DFT results

r2SCAN+rVV10 gives willemite-type Zn2GeO4 a bulk modulus K of 123 GPa. Experiment gives it a bulk modulus of 117.8 GPa (powder, 295 K, synchrotron X-ray diffraction in a diamond anvil cell). r2SCAN+U gives orthorhombic MoNi2O6 (space group Pbcn) a bulk modulus K of 142 GPa. r2SCAN+rVV10 gives monoclinic Ga10SbP9 (space group Cm) a bulk modulus K of 85 GPa. r2SCAN meta-GGA predicts that rhombohedral VZn11O12 (space group R3) has a bulk modulus K of 145 GPa. r2SCAN meta-GGA predicts that cubic OsRuHf2 (space group Fm-3m) has a bulk modulus K of 222 GPa. r2SCAN+rVV10 predicts that tetragonal Hg2Ag2Zr15Sb (space group P42/m) has a bulk modulus K of 112 GPa. r2SCAN meta-GGA predicts that rhombohedral Ru7Ti6Mg (space group R-3) has a bulk modulus K of 217 GPa. r2SCAN+rVV10 gives monoclinic AsS2 (space group P21) a bulk modulus K of 18 GPa. r2SCAN meta-GGA predicts that monoclinic Nb4Sn7O24 (space group P2/m) has a bulk modulus K of 171 GPa. r2SCAN meta-GGA gives hexagonal Pt6SrNa2CsB2 (space group P6/mmm) a bulk modulus K of 85 GPa. r2SCAN+U predicts that trigonal NiI2O6 (space group P3) has a bulk modulus K of 39 GPa. r2SCAN+D4 predicts that monoclinic Sb2As2OSe2S3 (space group P21) has a bulk modulus K of 18 GPa. r2SCAN meta-GGA predicts that orthorhombic AlW3B3 (space group Cmcm) has a bulk modulus K of 297 GPa. r2SCAN meta-GGA predicts that tetragonal TlIr6Sr2Ge2Si2As2 (space group I4/mmm) has a bulk modulus K of 82 GPa. r2SCAN meta-GGA predicts that trigonal Mg27Sr14Sb28 (space group P3) has a bulk modulus K of 40 GPa. r2SCAN meta-GGA predicts that tetragonal Cu3Pd (space group I4/mmm) has a bulk modulus K of 169 GPa. DFT (PBEsol) gives SmZrN2 (space group R-3m) a bulk modulus K of 210 GPa. r2SCAN+rVV10 predicts that cubic SnIn4Te4 (space group Pa-3) has a bulk modulus K of 25 GPa. r2SCAN meta-GGA predicts that Ag5V2O8 (space group P-4) has a bulk modulus K of 48 GPa. r2SCAN+rVV10 predicts that monoclinic Bi2LiNaSe4 (space group P2/m) has a bulk modulus K of 41 GPa. r2SCAN meta-GGA predicts that monoclinic SnSi9 (space group C2/m) has a bulk modulus K of 89 GPa. r2SCAN+rVV10 predicts that trigonal AlGeTe (space group P-3m1) has a bulk modulus K of 32 GPa. r2SCAN+rVV10 gives triclinic Ti4Sb2S11 (space group P-1) a bulk modulus K of 27 GPa. r2SCAN+U predicts that monoclinic WAlO5 (space group C2/c) has a bulk modulus K of 50 GPa.